At the r²SCAN+D3(BJ) level, ordered Sb2S1.5Se0.5Te (No. 160) (+3.6% shear strain between [11-20] and [1-100]) shows an E_strain of 2.771 meV per atom and a shearing stress of 0.893 GPa.
At the r²SCAN+SOC level, BaPtInSn2 (No. 44) (remark: doubtful: it includes the strain energy of another functional's geometry) shows a formation energy from the elements of -0.72 eV per atom.
According to PET-OMat-S (machine-learned potential), KCdP (No. 187) has a minimum optical phonon frequency ω_min at the Γ point (imaginary modes negative) of 82.33 cm⁻¹.
At the HISS level, VPdAl2 (No. 123) shows a C44 of 79.94 GPa.
According to HSE06 hybrid DFT, Ti2CoAl8 (P4/mmm) has a calculated electronic band gap of 0.00 eV.
According to MACE-MPA-0 (machine-learned potential), Ti2TaPd (P4/mmm) has a C44 of 62.83 GPa and a Poisson's ratio (Voigt–Reuss–Hill average) of 0.368.
According to r2SCAN meta-GGA, SrPbO2 (Pmmn) has a volume of 21.6 Å^3/atom.
At the HSEsol level, K2NiF4-type Rb2MgF4 shows a calculated electronic band gap of 8.49 eV.
At the PET-MAD-S 1.6 (machine-learned potential) level, PtGaAgZn (No. 99) shows a volume of 15.8 Å^3/atom.
At the r2SCAN meta-GGA level, ordered In0.25Al0.75As (No. 215) (-1.6% uniaxial strain along [001]) shows a minimum optical phonon frequency ω_min at the Γ point (imaginary modes negative) of 74.97 cm⁻¹, an average lattice thermal conductivity at 300 K of 31.10 W m⁻¹ K⁻¹, a κ_L perpendicular to c at 300 K of 31.51 W m⁻¹ K⁻¹, a c-axis lattice thermal conductivity at 300 K of 30.27 W m⁻¹ K⁻¹ and a lattice thermal conductivity (κ_xx + κ_yy + κ_zz)/3 at 300 K with one isotope per element of 31.18 W m⁻¹ K⁻¹.
At the DFT-LDA level, La2InSi2 (No. 71) shows a density of states within about 0.2 eV of the Fermi energy of 0.617 states/eV per atom.
According to WC, ε-Fe has a volume of 10.0 Å^3/atom. Experiment gives Fe (Im-3m) a volume of 11.84 Å³/atom (diffraction).
According to PET-OMAD-S (machine-learned potential), LaLuY2O6 (No. 6) (-0.5% uniaxial strain along [100]) (remark: doubtful: it relaxed to a cell whose proportions differ from the given one's by over 8%) has an E_strain of 0.124 meV per atom and a tension-positive uniaxial stress of -0.457 GPa.
At the DFT-LDA level, Fe2CuAl3 (No. 123) (-1.5% uniaxial strain along [110]) shows a density of states within about 0.2 eV of the Fermi energy of 0.870 states/eV per atom, a spin polarization near E_F of -15.11 % and a maximum local spin moment of 0.144 μB.
At the DFT (PBEsol) level, V6Mo (No. 148) (+3% biaxial strain in the (0001) plane, other dimensions held) shows a density of states within about 0.2 eV of the Fermi energy of 1.541 states/eV per atom, an E_strain of 31.11 meV per atom and a mean in-plane stress σ_∥ (positive = tensile) of 11.62 GPa.
According to DFT-LDA, CaSc2O4 (No. 63) (remark: doubtful: it includes the strain energy of another functional's geometry) has a formation energy from the elements of -3.80 eV per atom.
At the MACE-MPA-0 (machine-learned potential) level, YTiIrZn (No. 216) (remark: without LO-TO splitting) shows a highest optical phonon frequency at Γ of 192 cm⁻¹.
At the r²SCAN+rVV10 level, ZrSn3S7Se (No. 156) shows a formation energy from the elements of -0.89 eV per atom.
At the DFT (PBEsol) level, CuHgGaTe3 (No. 8) shows a volume of 29.1 Å^3/atom.
According to vdW-DF3-opt1, ordered Hf0.75Ti0.25N (No. 65) has a density of states within about 0.2 eV of the Fermi energy of 0.370 states/eV per atom.
According to r²SCAN+rVV10, Cu2HgPbS4 (I-42m) (-1% biaxial strain in the (001) plane) has a volume of 21.7 Å^3/atom.
According to HSE06 hybrid DFT, WGa2 (No. 63) (on the lattice of WAl2) (remark: without LO-TO splitting) has a highest optical phonon frequency at Γ of 275 cm⁻¹.
At the M11 level, Pb3GeO6 (No. 148) (on the lattice of Pb3SnO6) shows a calculated electronic band gap of 4.97 eV.
At the r2SCAN meta-GGA level, Y6Co4NiPd (No. 139) (-1.2% uniaxial strain along [100]) shows a volume of 19.6 Å^3/atom.
According to PET-OMat-S (machine-learned potential), CoIn2 (No. 140) has a volume of 19.1 Å^3/atom. Experimentally, CoIn2 (Fddd) has a volume of 18.46 Å³/atom (diffraction).
At the PET-OMat-S (machine-learned potential) level, MoPd8 (No. 139) shows a minimum optical phonon frequency ω_min at the Γ point (imaginary modes negative) of 113.3 cm⁻¹.
According to OFR2, scheelite ZrGeO4 has a volume of 10.4 Å^3/atom. Experimentally, it has a volume of 10.41 Å³/atom (diffraction).
At the DFT (PBEsol) level, ordered Ga0.75Al0.25Sb0.25P0.75 (No. 6) shows a formation energy from the elements of -0.32 eV per atom.
At the B3LYP level, In3Ga5Sb8 (I-4m2) shows a calculated electronic band gap of 0.34 eV.
According to DFT (PBEsol), In5GaS8 (I-4) (at 4 GPa) has a density of states within about 0.4 eV of the Fermi energy of 0.202 states/eV per atom.
According to PET-OMat-S (machine-learned potential), MgCd2Sc6In3 (No. 12) has a volume of 22.5 Å^3/atom.
According to PET-MAD-S 1.6+D3(BJ) (machine-learned potential), RaAl2Br6 (No. 146) has a volume of 35.4 Å^3/atom.